DFT results

- La8As4Sb3P (I4/mmm): PET-MAD-S 1.6 (machine-learned potential) volume 31.2 Å³/atom
- Y2FeNiGe4 (Amm2): MACE-MPA-0 (machine-learned potential) volume 18.2 Å³/atom
- elpasolite cesium sodium lanthanum chloride (Fm-3m): r²SCAN volume 33.1 Å³/atom
- black orthorhombic caesium lead iodide: SevenNet-0 (machine-learned potential) volume 49.5 Å³/atom; vs lab value: volume = 44.39 Å³/atom (293 K, diffraction)
- CsKIn2F6 (R3): GGA-PBEsol volume 19.4 Å³/atom
- tetragonal PbTiO3 (P4mm): HSE06 volume 13.5 Å³/atom; vs lab value: volume = 12.68 Å³/atom (298 K, diffraction)
- NiI3 (P321): GGA-PBEsol volume 29.5 Å³/atom
- Ti6VRh5 (Cmmm): MACE-MPA-0 (machine-learned potential) volume 14.9 Å³/atom
- Zn2Mg2S3Se (Pmm2): HSE06 volume 22.1 Å³/atom
- Ag2SnSTe2 (Cmc21): PET-OMat-S (machine-learned potential) volume 30.9 Å³/atom
- PtCo2Ru2Al5 (C2/m): BEEF-vdW volume 14.6 Å³/atom
- ZrAuCu3Ni (R3m): r²SCAN volume 13.6 Å³/atom
- TaNb2O6 (P4_2/mnm): GGA-PBEsol volume 11.7 Å³/atom
- CaYC4 (P4/nmm): GGA-PBEsol volume 14.2 Å³/atom
- Ti6RuFe (I4/mmm): r²SCAN volume 15.4 Å³/atom
- Sc4ZrAg (P4/mmm): GGA-PBEsol volume 22.0 Å³/atom
- dysprosium aluminate perovskite: GGA-PBEsol volume 10.1 Å³/atom
- TiCuAg3Al (Amm2): EAM (force field) volume 16.8 Å³/atom
- SrPo (Fm-3m): MS2 volume 39.8 Å³/atom; vs lab value: volume = 39.23 Å³/atom (diffraction)
- V5Cr3 (P4/mmm): SevenNet-l3i5 (machine-learned potential) volume 12.6 Å³/atom
- Cd2Zn3S2Se3 (Imm2): r²SCAN volume 23.7 Å³/atom
- TiVS4 (I4_1md): r²SCAN volume 18.5 Å³/atom
- SnAs (tin arsenide) (I4mm): GGA-PBEsol volume 24.1 Å³/atom
- CaZn4Al2 (I4/mmm): r2SCAN+D3(BJ)-ATM volume 16.8 Å³/atom